Simulation summary

Ti2Ge5C7 (R3m); r2SCAN+SOC (remark: doubtful: it includes the strain energy of another functional's geometry); formation energy from the elements 0.17 eV/atom
RbCrS2 (R3m); HISS; atomic volume 21.4 A^3/atom
Zr4AlSn intermetallic (I422); DFT-PBEsol; bulk modulus B 110 GPa
Ba3V2O8 (R-3m), -1.5% biaxial strain in the (0001) plane; DFT-r2SCAN; unit-cell parameter a 5.703 Å; unit cell dimension c 21.57 Å; mass per unit volume 5.263 g/cm3; average nearest-neighbor distance 1.931 Å; shortest O–X distance (X in the first shell) 1.701 Å; longest O–neighbour distance in the first coordination sphere 1.711 Å [expt.: unstrained Ba3V2O8 (Sr3(PO4)2 type, R-3m): a = 5.762, c = 21.29 Å (single crystal, X-ray diffraction); unstrained Ba3V2O8 (hexagonal, R-3m): density 5.14 g/cm³ (298 K)]
Mn3HgTe4 (manganese mercury telluride) (R3m); MACE-MPA-0 (machine-learned potential) (remark: not the ground state); C44 11.52 GPa; Voigt-Reuss-Hill Poisson ratio ν_VRH 0.353; longitudinal sound velocity vl (polycrystalline) 3.317 km/s; vt (polycrystal) 1.581 km/s; θD from the mean sound velocity 163.3 K
ordered Cs1.5Rb0.5AuP (Pm); DFT-HSE06; theoretical Eg 1.38 eV
Hf2TiSnS4Se4 (C2/m); SG4; electronic density of states near the Fermi level (within about 0.4 eV) 0.184 states/eV per atom
PbF2 (Fm-3m); DFT-PBEsol; atomic volume 17.1 A^3/atom [expt.: volume 18.02 Å³/atom (diffraction)]